formula & space group & method & result & expt. \\
\hline
copper metaborate CuB2O4 & - & r2SCAN & net moment 0.0 μB/atom & - \\
trigonal Br6 K1 V1 W1 & P312, no. 149 & r²SCAN+rVV10 & net moment 0.0 μB/atom & - \\
Hg2MoSe2 & R3m & HSE06 with spin-orbit coupling & calculated band gap 0.3 eV & - \\
orthorhombic Ag2 Bi1 O3 & Pnn2, no. 34 & r2SCAN & volume 15 Å³/atom & volume 15.10 Å³/atom (diffraction) \\